| crystal | symmetry | system | method | remark | result | experimental value |
|---|---|---|---|---|---|---|
| wurtzite zinc telluride | - | +1% biaxial strain parallel to (0001), zero out-of-plane strain | PBE+D3(BJ) | - | ΔE vs. the undeformed cell 2.082 meV/atom; mean biaxial stress (tension positive) 1.157 GPa | - |
| Co1 Fe2 Ni1 | P4/mmm | - | MEAM (force field) | - | mean atomic volume 11.6 Å³/atom | - |
| ordered Sn0.75Ge0.25O2 | P3m1 | - | DFT (PBE) | - | mean atomic volume 27.3 Å³/atom | - |
| RhPtO4 | Cmmm | - | DFT (PBEsol) | - | crystallographic density D_x 9.506 g/cm³; average nearest-neighbour interatomic distance 1.960 Å; lattice parameter along the a axis 6.337 Å; unit-cell parameter b 6.379 Å; cell parameter along the c axis 3.128 Å; mean distance d_avg of the 6 nearest atoms from the Rh site 1.968 Å | - |
| ordered Ta0.5Nb0.5C | P-6m2 | - | rSCAN | - | density of electronic states g(E) within roughly 0.2 eV on either side of the Fermi level 0.424 states/eV per atom; average v_F 6.243 10⁵ m/s | - |
| 6H-silicon carbide | - | initial space group P63mc, form 1 | AM05 | - | calculated energy band gap 1.89 eV | band gap 3.0 eV (6H, 298 K) |
| Co4Cu3 | P3m1 | +1.5% shear strain between [1-100] and [11-20] | DFT (PBEsol) | - | average nearest-neighbour interatomic distance 2.423 Å; minimum distance from Cu to its nearest neighbors 2.454 Å; longest Cu bond length in the first coordination shell 2.543 Å | - |
| F3 In4 N3 | C2 | - | DFT (PBEsol) | - | crystallographic density D_x 6.604 g/cm³; average nearest-neighbour interatomic distance 2.163 Å; lattice parameter along the a axis 10.64 Å; unit-cell parameter b 5.260 Å; cell parameter along the c axis 5.761 Å; lattice parameter β (conventional cell) 119.4 degrees | - |
| PdNiSi2 | Pmn21 | - | r2SCAN meta-GGA | - | density of electronic states g(E) within roughly 0.2 eV on either side of the Fermi level 0.275 states/eV per atom | - |
| Fe3 Ni1 Pt1 Ru1 | P3m1 | - | DFT (PBE) | not the ground state | magnetic moment 1.19 μB per atom | - |
| Au1 Eu1 Ge2 Si1 | Cmmm | - | PBE+U | - | formation enthalpy -0.30 eV/atom | - |
| ordered Sn0.25Ge0.25Si0.5O2 | P321 | P321-ordered, unlike-pair fraction 100% | MACE-MPA-0 (machine-learned potential) | - | mean atomic volume 18.8 Å³/atom | - |
| Bi1 Li1 Se6 Zr2 | Pmm2 | 2 GPa | DFT-LDA | - | mean atomic volume 26.7 Å³/atom | - |
| Rh1 Ru3 | Pm-3m | +3% biaxial strain parallel to (110), zero out-of-plane strain | PBEsol+SOC | - | density of electronic states g(E) within roughly 0.2 eV on either side of the Fermi level 1.054 states/eV per atom; average v_F 5.652 10⁵ m/s | - |
| ordered NiS0.5Se0.5 | R-3m | - | DFT (PBE) | - | mean atomic volume 14.3 Å³/atom | - |
| N4 W1 Zn3 | Pmc2_1 | - | DFT (PBEsol) | - | mean atomic volume 12.4 Å³/atom | - |
| ordered InP0.75As0.25 | Cm | biaxial ε_∥ = -1%, (010) plane | HSE06@PBE | - | calculated smallest direct gap 1.068 eV | - |
| C4 Pb1 Si3 | P-43m | - | DFT (PBEsol) | - | mean atomic volume 12.0 Å³/atom | - |
| Fe1 Mn1 Pd6 | P4/mmm | - | WC | - | density of electronic states g(E) within roughly 0.2 eV on either side of the Fermi level 0.748 states/eV per atom; spin polarization near E_F -18.64 %; maximum spin magnetic moment on a single atom 3.840 Bohr magnetons | - |
| ordered NiGe0.125Si0.875 | Pm | [001] axis strained uniaxially by +3.6% | r2SCAN meta-GGA | doubtful | ΔE vs. the undeformed cell 7.852 meV/atom | - |
| Mo2 Te8 Ti1 W1 | P3m1 | - | rev-vdW-DF2 | - | formation enthalpy -0.28 eV/atom | - |
| InN (indium nitride) | - | biaxial ε_∥ = +1%, (0001) plane | PBE+D3 | - | mean atomic volume 16.4 Å³/atom | unstrained InN (P63mc): volume 15.39 Å³/atom (diffraction) |
| Cs1 Cu2 F3 | Cmcm | - | WC | - | electron effective mass m* 1.25 mₑ | - |
| CdPbTe2 | P-4m2 | on the lattice of CdHgTe2 | DFT (PBE) | - | directional harmonic mean hole mass ⟨1/m_h*⟩⁻¹ 0.408 mₑ | - |
| ordered Nb0.25Ta0.75P | Pm | +2.4% [100] uniaxial strain, lateral dimensions fixed | DFT (PBEsol) | - | density of electronic states g(E) within roughly 0.2 eV on either side of the Fermi level 0.365 states/eV per atom; ΔE vs. the undeformed cell 7.532 meV/atom; stress along the uniaxial loading direction (positive for tension) 6.048 GPa | - |
| In3GaSb4 | P-43m | - | DFT-LDA | - | formation enthalpy -0.09 eV/atom | - |
| C2 Hf1 N6 Nb7 | Pmm2 | 10 GPa | revTPSS | - | mean atomic volume 10.8 Å³/atom | - |
| Al2SbAs | P-4m2 | at 4 GPa | DFT (PBE) | - | mean atomic volume 25.2 Å³/atom | - |
| Mo1 Se1 Te1 | - | 2D sheet | WC | doubtful: the gap is so narrow that the bands may be crossed or inverted | calculated smallest direct gap 0.205 eV | - |
| ordered Na0.5Li0.5H | P4/mmm | biaxial ε_∥ = +1%, (001) plane | r2SCAN meta-GGA | - | directional harmonic mean hole mass ⟨1/m_h*⟩⁻¹ 0.750 mₑ | - |
| ordered Sn0.25Si0.75O2 | C2 | 10 GPa | DFT (PBE) | - | calculated energy band gap 3.22 eV | - |
| TiTaGe2 | R-3m | - | MACE-MPA-0 (machine-learned potential) | - | G_VRH 60.66 GPa; modulus of elasticity (Hill average) 159.4 GPa; C11 223.0 GPa; C12 83.64 GPa; C13 122.2 GPa; C33 180.9 GPa | - |